Computed values

Crystal	Symmetry	System	Theory	Result	expt.
monoclinic Pb2Cd2RbCs3	Pm	-	r2SCAN	unit-cell parameter a 7.306 Å; unit-cell edge length b 7.006 Å; unit-cell parameter c 7.644 Å	-
tetragonal AlGaFe2	P4/mmm	-	PBEsol	unit-cell parameter a 4.017 Å; unit-cell parameter c 2.862 Å	-
Ca2MgZn4Al3	C222	Ge substituting for Al (5-fold site), 1 in 9	PBEsol	unit-cell parameter a 5.936 Å; unit-cell edge length b 5.949 Å; unit-cell parameter c 11.09 Å; ⟨d⟩ from the doped site to its 5 NNs 2.533 Å; relative change in mean atomic volume -0.415 %	-
rhombohedral BiLiO3	R3c	W substituting for Bi, 1 out of 8	r2SCAN	unit-cell parameter a 5.298 Å; unit-cell parameter c 14.27 Å; ⟨d⟩ from the doped site to its 6 NNs 1.947 Å; relative change in mean atomic volume -0.279 %	-
Cd6ZnS7	I-4m2	-	HSE06	unit-cell parameter a 4.106 Å; unit-cell parameter c 40.92 Å	-
monoclinic IrZr3	C2	Cu substituting for Ir, 1 out of 8	r2SCAN	unit-cell parameter a 12.12 Å; unit-cell edge length b 10.85 Å; unit-cell parameter c 5.706 Å; ⟨d⟩ from the doped site to its 8 NNs 2.838 Å; relative change in mean atomic volume -0.174 %	-
monoclinic Cu3Mg4Ge	C2/m	-	r2SCAN	unit-cell parameter a 7.719 Å; unit-cell edge length b 4.464 Å; unit-cell parameter c 7.837 Å; volumetric mass density 4.691 g cm⁻³; avg. NN distance rNN 2.670 Å; mean interatomic distance between copper and its 8 nearest neighbouring atoms 2.736 Å	-
monoclinic Al4N3P	Pm	Si substituting for P, 1 out of 4	HSE06	unit-cell parameter a 5.368 Å; unit-cell edge length b 3.138 Å; unit-cell parameter c 5.863 Å; ⟨d⟩ from the doped site to its 4 NNs 2.365 Å; relative change in mean atomic volume -0.711 %	-
hexagonal Co3FeSc2	P63/mmc	-	PBEsol	unit-cell parameter a 4.861 Å; unit-cell parameter c 7.727 Å; volumetric mass density 6.775 g cm⁻³; avg. NN distance rNN 2.521 Å; minimum interatomic distance 2.384 Å	-
monoclinic SnS2	C2/m	-	r2SCAN+D3(BJ)	unit-cell parameter a 6.336 Å; unit-cell edge length b 3.660 Å; unit-cell parameter c 17.96 Å; volumetric mass density 4.405 g cm⁻³; avg. NN distance rNN 2.568 Å; mean interatomic distance between sulfur and its 3 nearest neighbouring atoms 2.569 Å	SnS2 (hexagonal, P-3m1): density 4.5 g/cm³
trigonal AlGa7N8	P3m1	Mg substituting for Ga (site 2 of 7), 14.3% Mg-doped	r2SCAN	unit-cell parameter a 3.175 Å; unit-cell parameter c 21.01 Å; ⟨d⟩ from the doped site to its 4 NNs 2.051 Å; relative change in mean atomic volume 1.854 %	-
monoclinic Ga5In2As6Sb	Cm	-	PBEsol	unit-cell parameter a 7.162 Å; unit-cell edge length b 4.135 Å; unit-cell parameter c 23.81 Å	-
hexagonal BiGa3	P63/mmc	-	PBEsol	unit-cell parameter a 6.554 Å; unit-cell parameter c 4.681 Å; volumetric mass density 7.976 g cm⁻³; avg. NN distance rNN 2.964 Å; minimum interatomic distance 2.916 Å	-
monoclinic InVO4	C2/m	C substituting for O (site 4 of 5), 1 in 16	HSE06	unit-cell parameter a 10.42 Å; unit-cell edge length b 9.421 Å; unit-cell parameter c 7.064 Å; mean separation between the doped site and its nearest neighbour (NN) 1.853 Å; relative change in mean atomic volume 1.364 %	-
tetragonal Zn4CsP3	P4/mmm	-	r2SCAN	unit-cell parameter a 4.059 Å; unit-cell parameter c 10.41 Å	a = 4.085, c = 10.333 Å (200 K, diffraction)
orthorhombic MoHf10Ge5	Amm2	distant pair	r2SCAN	unit-cell parameter a 11.17 Å; unit-cell edge length b 13.85 Å; unit-cell parameter c 7.962 Å; shortest Mo–Mo distance 5.585 Å	-
tetragonal RaPo3	P4/mbm	Bi substituting for Po (6-fold site), 1 out of 24	r2SCAN	unit-cell parameter a 8.455 Å; unit-cell parameter c 4.521 Å; ⟨d⟩ from the doped site to its 2 NNs 3.048 Å; relative change in mean atomic volume 0.098 %	-
SrCo2GeN	Cmcm	-	r2SCAN	unit-cell parameter a 3.914 Å; unit-cell edge length b 10.76 Å; unit-cell parameter c 6.794 Å; volumetric mass density 6.779 g cm⁻³; avg. NN distance rNN 2.053 Å; minimum interatomic distance 1.726 Å	-
rhombohedral In2Ta3Se6	R32	-	PBEsol	unit-cell parameter a 5.957 Å; unit-cell parameter c 24.60 Å; volumetric mass density 8.212 g cm⁻³; avg. NN distance rNN 2.685 Å; minimum interatomic distance 2.582 Å	-
trigonal Mn6CN2	P-31m	S substituting for N, 1 out of 6	r2SCAN	unit-cell parameter a 4.980 Å; unit-cell parameter c 4.422 Å; ⟨d⟩ from the doped site to its 6 NNs 2.196 Å; relative change in mean atomic volume 4.909 %	-
orthorhombic Pd2MoSi3	Pmc21	-	r2SCAN	unit-cell parameter a 3.425 Å; unit-cell edge length b 9.253 Å; unit-cell parameter c 5.524 Å; volumetric mass density 7.455 g cm⁻³; avg. NN distance rNN 2.448 Å; minimum interatomic distance 2.402 Å	-
monoclinic Sn2Ge5C	Pm	-	r2SCAN	unit-cell parameter a 6.917 Å; unit-cell edge length b 3.978 Å; unit-cell parameter c 6.986 Å; volumetric mass density 5.636 g cm⁻³; avg. NN distance rNN 2.289 Å; ∠(a, c) of the conventional cell 110.1 deg	-
tetragonal Be2SeTe	I-42d	S substituting for Se, 1 out of 16	r2SCAN	unit-cell parameter a 5.404 Å; unit-cell parameter c 10.79 Å; ⟨d⟩ from the doped site to its 4 NNs 2.162 Å; relative change in mean atomic volume -0.515 %	-
pyrochlore Ta2Ca2O7	-	Ni substituting for Ca, 1 out of 8	PBEsol	unit-cell parameter a 10.38 Å; ⟨d⟩ from the doped site to its 2 NNs 1.855 Å; relative change in mean atomic volume -0.709 %	-